First-principles data

[MACE-MPA-0 (machine-learned potential)] Ca6Ge2SO (space group #12): average volume per atom = 25 A^3/atom
[DFT (PBEsol)] In2GaAlO6 (space group Cm): average volume per atom = 12 A^3/atom
[CHGNet 0.3.0 (machine-learned potential)] MgO (space group Fm-3m): average volume per atom = 10 A^3/atom; vs experimental value: volume 9.35 Å³/atom (300 K, diffraction)
[DFT (PBEsol)] ZrN (space group #194): average volume per atom = 12 A^3/atom; vs experimental value: ZrN (Fm-3m): volume 11.99 Å³/atom (diffraction)
[SevenNet-0 (machine-learned potential)] Pb3Pt2FeTh3 (space group #174): average volume per atom = 24 A^3/atom
[PET-OMat-S (machine-learned potential)] WTeMoO9 (space group P3m1): average volume per atom = 14 A^3/atom
[DFT (r2SCAN)] ordered Si0.75Ge0.25 (space group #5): average volume per atom = 19 A^3/atom
[MACE-MPA-0+D3(BJ) (machine-learned potential)] GaTlSeTe (space group #160): average volume per atom = 30 A^3/atom
[DFT (PBEsol)] ordered Zr0.5Ti0.5Se2 (space group #65): average volume per atom = 24 A^3/atom; vs experimental value: Zr0.5Ti0.5Se2 (P2/m): volume 23.13 Å³/atom (diffraction)
[DFT (LDA)] Na2NbSbO6 (space group R3): average volume per atom = 13 A^3/atom
[DFT (PBEsol)] CuBaF4 (space group #36): average volume per atom = 14 A^3/atom; vs experimental value: volume 14.46 Å³/atom (diffraction)
[DFT (PBE)] Au4KGe2 (space group #140): average volume per atom = 23 A^3/atom